Simulation summary

Sb [#12] / rVV10 / cell volume per atom: 33.2 Å^3/atom [experiment: Sb (R-3m): volume 29.99 Å³/atom (78 K, diffraction)]
Hg₂Mg₃ZnS₆ (mercury magnesium zinc sulfide) [#8] / DFT (r2SCAN) / cell volume per atom: 23.2 Å^3/atom
half-Heusler RhZrSb / DFT (PBEsol) / cell volume per atom: 20.4 Å^3/atom
La-Ni-Zn-Ga compound LaNiZnGa₂ [#119] / HSEsol / cell volume per atom: 18.1 Å^3/atom
Ru-Co-Ni-Al compound RuCoNiAl₃ [#99], under biaxial strain of +1% in the (001) plane / PET-OMat-S (machine-learned potential) / cell volume per atom: 12.6 Å^3/atom
Cs₂KMoF₆ (cesium potassium molybdenum fluoride) [#225] / HSEsol / cell volume per atom: 19.0 Å^3/atom
TeSe2 [R-3m] / vdW-DF3-opt2 / cell volume per atom: 27.9 Å^3/atom
CaMg2Au2 [I4/mmm] / DFT (LDA) / cell volume per atom: 21.1 Å^3/atom